Calculated properties

- Ta3Co2SiC in Fd-3m: r²SCAN formation energy -0.57 eV per atom
- La3Fe4O12 in Pmm2: r2SCAN+U formation energy -2.40 eV per atom
- Mn4B3 in C2/c: GGA-PBE formation energy -0.36 eV per atom
- LiW2BO8 in Pc: r²SCAN formation energy -2.38 eV per atom
- Mn3Co5B2 in P4/mbm: r²SCAN formation energy -0.19 eV per atom
- TlRuO3 in R-3: HSE formation energy -0.90 eV per atom
- Cs2MoCl4 in P4/mmm: HSE formation energy -1.56 eV per atom
- K7Au6 in I4/mmm: GGA-PBE formation energy -0.27 eV per atom
- NaSrPtAs in Pnma: GGA-PBE formation energy -0.77 eV per atom
- FePd7 in P63/mmc: r²SCAN formation energy -0.07 eV per atom
- TlAgF2 in Fm-3m: HSE formation energy -1.29 eV per atom
- Fe2P-type hafnium(IV) oxide: r²SCAN formation energy -3.65 eV per atom [measured: HfO2 (P21/c): formation enthalpy = -1145 kJ/mol (298 K, Barin thermochemical tables)]
- RbTh2Se6 in Immm: HSEsol formation energy -1.66 eV per atom
- Sr2VN3 in C2/c: r²SCAN formation energy -1.35 eV per atom
- Zr5CuBi3 in P63/mcm: r²SCAN formation energy -0.48 eV per atom
- NaSrFeH6 in F-43m: r²SCAN formation energy -0.35 eV per atom